How well do first-principles methods describe BaCu2V2O8 (I-42d)?

Volume
- calculated, r²SCAN: 12.81 Å³/atom
- calculated, r²SCAN+U: 12.83 Å³/atom
- expt.: 12.72 Å³/atom (diffraction)